DFT results

RPBE predicts that ZrTa3Si4 in Pm, #6 has a volume per atom of 16.1 Å3/atom.
In the lab, unstrained LaAlO3 (Pm-3m) shows a volume of 11.11 Å³/atom (diffraction). DFT-PBEsol gives cubic lanthanum aluminate in Pm-3m, #221 (-1.5% biaxial strain in the (110) plane) a volume per atom of 10.5 Å3/atom.
In the lab, Ge (Fd-3m) shows a volume of 22.64 Å³/atom (298 K, diffraction). PET-MAD-S 1.6 (machine-learned potential) predicts that germanium-I has a volume per atom of 23.0 Å3/atom.
DFT-PBE gives layered lithium nickel oxide in R-3m, #166 a volume per atom of 8.6 Å3/atom.